compound  space group  theory  volume [Å³ per atom]  lab value
TaSbO5  Cc  PBE  12.2  -
ZrV2CN2  P3m1  PET-OMat-S (machine-learned potential)  10.1  -
γ-YDS  -  PBEsol  12.8  Y2Si2O7 (C2/m): volume 12.92 Å³/atom (280 K, diffraction)
TaCrN2  P3m1  PET-OMat-S (machine-learned potential)  12.0  -
Y2Sc2AlIn3N8  P2  r2SCAN  12.4  -
Co2PdPt3Ni2  Amm2  PBEsol  12.8  -
rock-salt hafnium(III) nitride  -  PBEsol  11.4  volume 11.53 Å³/atom (diffraction)
Ba2ZrSnO6  Fm-3m  PBEsol  14.3  -
CoNiAl2  I4/mmm  PET-OMat-S (machine-learned potential)  11.9  -
ZnZrO3 (zinc zirconate)  R3c  MACE-MPA-0+D3(BJ) (machine-learned potential)  12.0  -
InGa2AlP4  Aem2  PET-OMat-S (machine-learned potential)  22.1  -
Mg2Hg2S3Se  R3m  PBE  25.8  -
HfTi2V2N5  Immm  PET-MAD-S 1.6 (machine-learned potential)  9.7  -
Ta2MoCo  Fm-3m  EAM (force field)  15.8  -
PtPdSi2  P21/m  PBE  15.2  -
TiW2NiGe8  Pm  PBE  16.3  -
TaNbC  P3m1  PBEsol  13.7  -
NiP (nickel monophosphide)  Pbca  PBEsol  12.3  volume 12.72 Å³/atom (diffraction)
Ga3As2Sb  Imm2  PBEsol  24.8  -
CoMn  R-3m  MEAM (force field)  11.5  -
YLu3Ni4Sb4  P-43m  PBEsol  19.9  -
Hf2TaNbV8  R3m  PET-MAD-S 1.6 (machine-learned potential)  15.7  -
PdNi  Pmmn  EAM (force field)  13.1  -
Al2AsPO8  I-4  MACE-MPA-0 (machine-learned potential)  16.9  -